Task: estimate the LC-ωPBE result for MgTe in R3m (under an applied pressure of 1.5 GPa).
Answer: theoretical band gap 8.0 eV
Experimentally, MgTe (phase not stated) at ambient pressure has a band gap of 3.6 eV.

Q: What does r2SCAN give for CsCl-type CoSi in Pm-3m ([001] axis strained uniaxially by +0.5%)?
A: The theoretical band gap is 0.0 eV.

Q: What does SOGGA11 give for LaLuAg2Cu2Zn6 in Imm2 (ε_biax = -0.8% in the (010) plane)?
A: The theoretical band gap is 0.0 eV.

Q: What does HSE06 give for hexagonal FeGe in P6/mmm (-3.6% uniaxial strain along [1-100], other dimensions held)?
A: The theoretical band gap is 0.0 eV.
Measurements on unstrained FeGe (hexagonal kagome (CoSn type), P6/mmm) find a band gap of 0 eV (metallic, no gap).

Task: estimate the B1WC result for InB4NAs4 in R3m.
Answer: theoretical band gap 1.1 eV

Task: estimate the optB86b-vdW result for cubic BaSnO3 in Pm-3m.
Answer: theoretical band gap 0.7 eV
Experimentally, it has a band gap of 3.2 eV (perovskite).

Task: estimate the N12-SX result for Ag3SiF7 in Cm.
Answer: theoretical band gap 2.6 eV

Task: estimate the PBEsol result for Mg2BeBN3 in P63/mmc.
Answer: theoretical band gap 2.9 eV